First-principles data

[PET-OMat-S (machine-learned potential)] orthorhombic platinum silicide: cell volume per atom = 15.3 Å³ per atom; vs experiment: volume = 14.79 Å³/atom (diffraction)